When ZrSi3S8 (space group P21/c) is calculated with HSE06 hybrid DFT, the computed direct gap E$_{g}$^dir is 1.72 eV and the bandgap calculated with spin–orbit coupling (SOC) is 1.59 eV. When Li$_{2}$ZnGeSe$_{4}$ (space group I$\bar{4}$, tetragonal) is calculated with HSE06 hybrid DFT, the computed direct gap E$_{g}$^dir is 2.95 eV and the bandgap calculated with spin–orbit coupling (SOC) is 2.76 eV. Experiment gives Li2ZnGeSe4 (Pc) a band gap of 2.5 eV (powder, diffuse reflectance). Experiment gives Li2ZnGeSe4 (monoclinic, Pc) a band gap of 2.5 eV (approximate value). We ran HSE06 hybrid DFT on AgS3O10 (space group C2/c) and found that its computed direct gap E$_{g}$^dir is 2.22 eV. We ran HSE06+D3 on Sr$_{4}$Bi$_{2}$S$_{7}$ (space group R$\bar{3}$m, rhombohedral) and found that its computed direct gap E$_{g}$^dir is 1.68 eV, its bandgap calculated with spin–orbit coupling (SOC) is 1.05 eV, its crystallographic density D$_{x}$ is 4.95 g/cm3 and its energy above the lowest-energy combination of other phases is 47 meV per atom. We ran HSE06 hybrid DFT on CdZnPBr (space group Pna2$_{1}$, orthorhombic) and found that its computed direct gap E$_{g}$^dir is 2.41 eV and its bandgap calculated with spin–orbit coupling (SOC) is 2.39 eV. We ran HSE06 hybrid DFT on CaGdLuO$_{4}$ (space group Imma, orthorhombic) and found that its computed direct gap E$_{g}$^dir is 5.39 eV and its bandgap calculated with spin–orbit coupling (SOC) is 5.20 eV. We ran r2SCAN meta-GGA on CuZn4S4Cl (space group P213) and found that its computed direct gap E$_{g}$^dir is 1.97 eV. We ran HSE06 hybrid DFT on Cs$_{3}$Ga$_{2}$AlTe$_{6}$ (space group I$\bar{4}$m2, tetragonal) and found that its computed direct gap E$_{g}$^dir is 1.48 eV. We ran HSE06 hybrid DFT on Sr$_{3}$AlN$_{3}$ (space group P2$_{1}$/c, monoclinic) and found that its computed direct gap E$_{g}$^dir is 3.08 eV and its bandgap calculated with spin–orbit coupling (SOC) is 2.92 eV. We ran HSE06 hybrid DFT on Na$_{2}$HgSiO$_{4}$ (space group Pc, monoclinic) and found that its computed direct gap E$_{g}$^dir is 3.17 eV. When Ca$_{2}$TaSbO$_{7}$ (space group C2/m, monoclinic) is calculated with HSE06 hybrid DFT, the computed direct gap E$_{g}$^dir is 3.00 eV. We ran HSE06 hybrid DFT on CuIn$_{3}$P$_{2}$S$_{2}$ (space group P$\bar{4}$m2, tetragonal) and found that its computed direct gap E$_{g}$^dir is 1.02 eV.